Simulation summary

LDA run on BiInNi3 in P-6m2 (remark: without LO-TO splitting) finished: maximum zone-center phonon frequency (no LO-TO splitting) = 271 cm^-1
PBE run on Pb2HfTiO6 in P4mm (remark: without LO-TO splitting) finished: maximum zone-center phonon frequency (no LO-TO splitting) = 745 cm^-1
PET-OMAD-S (machine-learned potential) run on ordered Cd0.5Zn0.5S in P3m1 (remark: without LO-TO splitting) finished: maximum zone-center phonon frequency (no LO-TO splitting) = 322 cm^-1
LDA run on ordered Hg0.5Zn0.5S0.5Se0.5 in R3m, +1% biaxial strain parallel to (0001) (remark: without LO-TO splitting) finished: maximum zone-center phonon frequency (no LO-TO splitting) = 277 cm^-1
PBEsol run on Sn2SSe in P4/mmm, -1.6% uniaxial strain along [100] (remark: without LO-TO splitting) finished: maximum zone-center phonon frequency (no LO-TO splitting) = 97 cm^-1
MACE-MPA-0 (machine-learned potential) run on Sr2SnTiO6 in I4/m (remark: without LO-TO splitting) finished: maximum zone-center phonon frequency (no LO-TO splitting) = 743 cm^-1
SevenNet-l3i5 (machine-learned potential) run on CdS6Sb2Ti in R3 (remark: without LO-TO splitting) finished: maximum zone-center phonon frequency (no LO-TO splitting) = 308 cm^-1
MACE-MPA-0 (machine-learned potential) run on CoLaSb3 in C2/m (remark: without LO-TO splitting) finished: maximum zone-center phonon frequency (no LO-TO splitting) = 224 cm^-1
PBEsol run on molybdenum(IV) sulfide, nanosheet, uniaxial strain of +3% parallel to the shortest primitive vector (remark: without LO-TO splitting) finished: maximum zone-center phonon frequency (no LO-TO splitting) = 467 cm^-1
PBEsol run on AgHf2 in I4/mmm, at 3 GPa (remark: without LO-TO splitting) finished: maximum zone-center phonon frequency (no LO-TO splitting) = 166 cm^-1
PBEsol run on HgSeTe2Zn2 in P3m1, -1.2% biaxial strain parallel to (0001) (remark: without LO-TO splitting) finished: maximum zone-center phonon frequency (no LO-TO splitting) = 214 cm^-1
MACE-MPA-0 (machine-learned potential) run on N7Ti3WZr3 in Cm (remark: without LO-TO splitting) finished: maximum zone-center phonon frequency (no LO-TO splitting) = 518 cm^-1
r²SCAN run on OPb3Sn in Pm-3m (remark: without LO-TO splitting) finished: maximum zone-center phonon frequency (no LO-TO splitting) = 69 cm^-1
PET-MAD-S 1.6 (machine-learned potential) run on Al4Ba in I4/mmm, +3% biaxial strain parallel to (001) (remark: without LO-TO splitting) finished: maximum zone-center phonon frequency (no LO-TO splitting) = 311 cm^-1
PBEsol run on As2GaIn2P in P3m1 (remark: without LO-TO splitting) finished: maximum zone-center phonon frequency (no LO-TO splitting) = 317 cm^-1
r²SCAN run on Al2BiP in R-3m (remark: without LO-TO splitting) finished: maximum zone-center phonon frequency (no LO-TO splitting) = 294 cm^-1
PET-MAD-S 1.6 (machine-learned potential) run on ordered Ta0.5Nb0.5N in P4/mmm (remark: without LO-TO splitting) finished: maximum zone-center phonon frequency (no LO-TO splitting) = 428 cm^-1
r²SCAN run on galena (lead sulphide) (remark: without LO-TO splitting) finished: maximum zone-center phonon frequency (no LO-TO splitting) = 42 cm^-1; vs observed: highest zone-centre phonon = 65 cm⁻¹ (at 300 K)
PBE run on K2Be2AsBi in P-6m2 (remark: doubtful; without LO-TO splitting) finished: maximum zone-center phonon frequency (no LO-TO splitting) = 782 cm^-1
PBEsol run on antimony(III) sulfide, nanosheet (remark: without LO-TO splitting) finished: maximum zone-center phonon frequency (no LO-TO splitting) = 290 cm^-1
PET-OMAD-S (machine-learned potential) run on LiAs in P63/mmc (remark: without LO-TO splitting) finished: maximum zone-center phonon frequency (no LO-TO splitting) = 586 cm^-1
PBEsol run on BaLi2O7Ta2 in I4/mmm, fixed Li2SrTa2O7 cell (remark: without LO-TO splitting) finished: maximum zone-center phonon frequency (no LO-TO splitting) = 782 cm^-1
PET-MAD-S 1.6+D3(BJ) (machine-learned potential) run on LiGaAsCl in I212121, -2% biaxial strain in the (010) plane (remark: without LO-TO splitting) finished: maximum zone-center phonon frequency (no LO-TO splitting) = 356 cm^-1
PBE run on 6H-carborundum, +1.5% biaxial strain parallel to (0001) (remark: without LO-TO splitting) finished: maximum zone-center phonon frequency (no LO-TO splitting) = 905 cm^-1; vs observed: unstrained SiC (3-layer polytype, F-43m): highest zone-centre phonon = 795 cm⁻¹ (Raman)
PBEsol run on β-tridymite silicon dioxide, [0001] axis strained uniaxially by +1.6% (remark: without LO-TO splitting) finished: maximum zone-center phonon frequency (no LO-TO splitting) = 1233 cm^-1; vs observed: unstrained SiO2 (P42/mnm): highest zone-centre phonon = 966.2 cm⁻¹ (Raman)
SevenNet-0 (machine-learned potential) run on CNTi2 in P4/mmm, at 4 GPa (remark: without LO-TO splitting) finished: maximum zone-center phonon frequency (no LO-TO splitting) = 550 cm^-1
SevenNet-0 (machine-learned potential) run on magnesium ditantalate in Cmmm (remark: without LO-TO splitting) finished: maximum zone-center phonon frequency (no LO-TO splitting) = 842 cm^-1
r²SCAN run on barium monoselenide in Fm-3m, fixed BaTe cell (remark: without LO-TO splitting) finished: maximum zone-center phonon frequency (no LO-TO splitting) = 61 cm^-1
PBEsol run on alpha′-Ag3In in Pm-3m, +1.5% biaxial strain in the (110) plane, other dimensions held (remark: without LO-TO splitting) finished: maximum zone-center phonon frequency (no LO-TO splitting) = 147 cm^-1
PBEsol run on Ca2O6SnTi in P4mm, fixed Pb2TiSnO6 cell (remark: without LO-TO splitting) finished: maximum zone-center phonon frequency (no LO-TO splitting) = 775 cm^-1
PBE run on zinc-blende aluminium arsenide, -4.5% biaxial strain parallel to (001), zero out-of-plane strain (remark: without LO-TO splitting) finished: maximum zone-center phonon frequency (no LO-TO splitting) = 389 cm^-1; vs observed: unstrained AlAs (zinc blende, F-43m): highest zone-centre phonon = 363 cm⁻¹ (Raman)
MACE-MPA-0 (machine-learned potential) run on N2TaV in Pmm2 (remark: without LO-TO splitting) finished: maximum zone-center phonon frequency (no LO-TO splitting) = 499 cm^-1